Computed values

We ran r²SCAN+D3(BJ) on KCuO in I4/mmm (+3% biaxial strain in the (001) plane) and found that its calculated band-gap energy is 1.53 eV.
When Pd3Ti5 in P4/mmm, no. 123 is calculated with r2SCAN, the DOS within ~0.2 eV of EF is 0.766 states/eV per atom.
We ran HSE06 on Ca2NiN2 in I4/mmm and found that its average volume per atom is 15.4 A^3/atom. As measured, it has a volume of 15.56 Å³/atom (297 K, diffraction).
We ran HSE12s on Ni2ZrSi2 in I4/mmm, no. 139 (remark: without LO-TO splitting) and found that its highest phonon wavenumber at q = 0 (without LO–TO splitting) is 484 1/cm.